Q: What does rev-vdW-DF2 give for Bi<sub>2</sub>SbGaTe<sub>6</sub> (space group Cm, monoclinic) (biaxially strained by -0.75% in the (100) plane)?
A: The longest center-to-vertex distance in the Sb coordination polyhedron is 3.298 Å and the relative change in the (100) interplanar spacing is 0.897 %.

Q: What does rev-vdW-DF2 give for NbSSe (space group P-3m1, trigonal)?
A: The density of states within about 0.2 eV of the Fermi energy is 0.913 states/eV per atom.

Q: What does PBE0 give for In<sub>5</sub>NP<sub>3</sub>As (space group Imm2, orthorhombic)?
A: The calculated E<sub>g</sub> (direct) is 1.099 eV.

Task: estimate the PBEsol result for SnIn<sub>3</sub>Au<sub>2</sub> (space group R3m, rhombohedral) (+0.5% [1-100] uniaxial strain).
Answer: mean atomic volume 23.7 Å3/atom

Task: estimate the LDA result for La2CoO4 (space group I4/mmm).
Answer: net magnetization 0.22 μB per atom

Task: estimate the r²SCAN result for TaTiSi<sub>4</sub> (space group F222, orthorhombic) ((010)-plane biaxial strain: +2%, cell clamped out of plane).
Answer: density of states within about 0.2 eV of the Fermi energy 0.259 states/eV per atom and average in-plane stress (tensile positive) 9.343 GPa

Q: What does PBEsol give for WC<sub>3</sub>O<sub>8</sub> (space group C2, monoclinic)?
A: The mean atomic volume is 9.2 Å3/atom.

Q: What does r²SCAN give for villiaumite (NaF) (biaxially strained by -2% in the (001) plane)?
A: The average in-plane stress (tensile positive) is -3.435 GPa.

Task: estimate the PBE0@PBE result for BiAuCl<sub>4</sub> (space group Cmmm, orthorhombic).
Answer: calculated E<sub>gap</sub> 2.68 eV

Q: What does r²SCAN give for Nb<sub>2</sub>TaTiN<sub>4</sub> (space group P3m1, trigonal) ((0001)-plane biaxial strain: +3%, cell clamped out of plane)?
A: The average nearest-neighbour interatomic distance is 2.217 Å, the distance from nitrogen to the closest atom in its first coordination shell is 2.197 Å and the longest center-to-vertex distance in the N coordination polyhedron is 2.257 Å.

Q: What does r²SCAN give for MnP-type NiGe (biaxially strained by +3% in the (001) plane)?
A: The density of states within about 0.2 eV of the Fermi energy is 0.260 states/eV per atom.

Task: estimate the r²SCAN result for AgHgAsS3 (space group Cc).
Answer: mean atomic volume 22.7 Å3/atom
In the lab, it shows a volume of 21.86 Å³/atom (diffraction).

Q: What does PBE give for Ca2V12As4P3 (space group P-6)?
A: The formation energy per atom is -0.64 eV/atom.

Q: What does PBEsol give for AuCu2Bi3 (space group P-3m1) (on the lattice of AuCu2Sn3)?
A: The density of states within about 0.4 eV of the Fermi energy is 0.384 states/eV per atom.

Q: What does optB86b-vdW give for Sb<sub>2</sub>PI (space group P3m1, trigonal) (under an applied pressure of 6 GPa)?
A: The density of states within about 0.4 eV of the Fermi energy is 0.389 states/eV per atom.

Task: estimate the PBE+D3(BJ) result for ZrHf<sub>4</sub>Se<sub>9</sub>Te (space group P3m1, trigonal).
Answer: calculated E<sub>gap</sub> 0.00 eV